PET-OMat-S (machine-learned potential) predicts that ordered In0.25Al0.75As (space group P3m1) has a Tr(κL)/3 at 300 K of 20.21 W/m·K, a κL (⊥ c, 300 K) of 24.74 W/m·K, a κL along the c axis at 300 K of 11.15 W/m·K and an average lattice thermal conductivity of the isotopically pure crystal at 300 K of 20.23 W/m·K.

GGA-PBEsol gives GaHgSbTe (space group R3m) (remark: doubtful: two programs disagree under PBEsol) a Tr(κL)/3 at 300 K of 2.556 W/m·K, a κL along the c axis at 300 K of 2.044 W/m·K and an average lattice thermal conductivity of the isotopically pure crystal at 300 K of 2.574 W/m·K.

r²SCAN predicts that normal spinel Mg2SnO4 (space group Fd-3m) has a Tr(κL)/3 at 300 K of 28.75 W/m·K and an average lattice thermal conductivity of the isotopically pure crystal at 300 K of 30.09 W/m·K.

PET-MAD-S 1.6+D3(BJ) (machine-learned potential) gives wurtzite MgTe (space group P63mc) (at 1 GPa) a Tr(κL)/3 at 300 K of 10.55 W/m·K, a κL (⊥ c, 300 K) of 9.868 W/m·K, a κL along the c axis at 300 K of 11.90 W/m·K and an average lattice thermal conductivity of the isotopically pure crystal at 300 K of 10.93 W/m·K.

r²SCAN predicts that MgSSe2Zn2 (space group I-4m2) ((100) in-plane biaxial strain of +2%) has a Tr(κL)/3 at 300 K of 12.07 W/m·K, a κL (⊥ c, 300 K) of 13.43 W/m·K and an average lattice thermal conductivity of the isotopically pure crystal at 300 K of 12.57 W/m·K.

PET-OMat-S (machine-learned potential) predicts that 2H-CuAlO2 (space group P63/mmc) (+1% biaxial strain in the (11-20) plane) has a Tr(κL)/3 at 300 K of 39.65 W/m·K, a κL (⊥ c, 300 K) of 38.03 W/m·K, a κL along the c axis at 300 K of 42.90 W/m·K and an average lattice thermal conductivity of the isotopically pure crystal at 300 K of 40.11 W/m·K. Experiment gives unstrained CuAlO2 (delafossite, R-3m) a thermal conductivity of 3.5 W/(m K) (298 K) and a thermal conductivity of 3.5 W/(m K) (298 K, bulk material).

r²SCAN predicts that wurtzite CdSe (space group P63mc) has a Tr(κL)/3 at 300 K of 8.352 W/m·K, a κL (⊥ c, 300 K) of 8.300 W/m·K, a κL along the c axis at 300 K of 8.457 W/m·K and an average lattice thermal conductivity of the isotopically pure crystal at 300 K of 8.572 W/m·K. Experiment gives it a thermal conductivity of 0.09 W/(cm K) (hexagonal), a thermal conductivity of 6.2 W/(m K) (hexagonal, point group 6mm, single crystal, in the basal plane, 293 K) and a thermal conductivity of 6.9 W/(m K) (hexagonal, single crystal, along c).

PET-OMAD-S (machine-learned potential) gives ScInN2 (space group Pmmn) (-1% uniaxial strain along [001]) a Tr(κL)/3 at 300 K of 10.87 W/m·K and an average lattice thermal conductivity of the isotopically pure crystal at 300 K of 10.88 W/m·K.

PET-OMat-S+D3(BJ) (machine-learned potential) predicts that ordered In0.5Ga0.5P (space group P3m1) (P = 0.5 GPa) has a Tr(κL)/3 at 300 K of 38.84 W/m·K, a κL (⊥ c, 300 K) of 40.97 W/m·K, a κL along the c axis at 300 K of 34.57 W/m·K and an average lattice thermal conductivity of the isotopically pure crystal at 300 K of 39.97 W/m·K.

PET-OMAD-S (machine-learned potential) gives MgZnIn4O8 (space group F-43m) (-0.75% uniaxial strain along [111]) a Tr(κL)/3 at 300 K of 15.55 W/m·K, a κL (⊥ c, 300 K) of 15.76 W/m·K, a κL along the c axis at 300 K of 15.12 W/m·K and an average lattice thermal conductivity of the isotopically pure crystal at 300 K of 15.67 W/m·K.

PET-MAD-S 1.6 (machine-learned potential) gives BC8 Si (under uniaxial strain of -1.2% in the [111] direction) (remark: metallic, and in good metals electrons carry most of the heat; the lattice part leaves out scattering by electrons, so may be too high) a Tr(κL)/3 at 300 K of 34.45 W/m·K, a κL (⊥ c, 300 K) of 34.69 W/m·K, a κL along the c axis at 300 K of 33.99 W/m·K and an average lattice thermal conductivity of the isotopically pure crystal at 300 K of 35.59 W/m·K. When unstrained Si (Ia-3) is measured, the thermal conductivity is 20 W/(m K) (polycrystal, 300 K, measured total).

r²SCAN gives HfO4Zn2 (space group Imma) (remark: doubtful: two programs disagree under PBEsol) a Tr(κL)/3 at 300 K of 6.017 W/m·K and an average lattice thermal conductivity of the isotopically pure crystal at 300 K of 6.060 W/m·K.

PET-OMAD-S+D3(BJ) (machine-learned potential) predicts that zinc-blende InSb ((001) in-plane biaxial strain of +3%) has a Tr(κL)/3 at 300 K of 10.22 W/m·K, a κL (⊥ c, 300 K) of 10.41 W/m·K, a κL along the c axis at 300 K of 9.821 W/m·K and an average lattice thermal conductivity of the isotopically pure crystal at 300 K of 10.27 W/m·K. In the lab, unstrained InSb (F-43m) shows a thermal conductivity of 17.5 W/(m K) (polycrystal, 300 K, less the electrons' part). In the lab, unstrained InSb (sphalerite, F-43m) shows a thermal conductivity of 16 W/(m K) (300 K). In the lab, unstrained InSb (zincblende, F-43m) shows a thermal conductivity of 18 W/(m K) (298 K).

PET-OMAD-S+D3(BJ) (machine-learned potential) predicts that 1T-S2Zr has a Tr(κL)/3 at 300 K of 12.53 W/m·K, a κL (⊥ c, 300 K) of 16.40 W/m·K, a κL along the c axis at 300 K of 4.791 W/m·K and an average lattice thermal conductivity of the isotopically pure crystal at 300 K of 12.85 W/m·K. Experiment gives it a thermal conductivity of 2.22 W/(m K).

PET-OMat-S (machine-learned potential) predicts that arsenopyrite-type RuSSb has a Tr(κL)/3 at 300 K of 21.49 W/m·K and an average lattice thermal conductivity of the isotopically pure crystal at 300 K of 22.17 W/m·K.

r²SCAN gives MgZn2O3 (space group I-4m2) (-2.25% biaxial strain in the (110) plane) a Tr(κL)/3 at 300 K of 33.35 W/m·K, a κL (⊥ c, 300 K) of 37.45 W/m·K and an average lattice thermal conductivity of the isotopically pure crystal at 300 K of 36.09 W/m·K.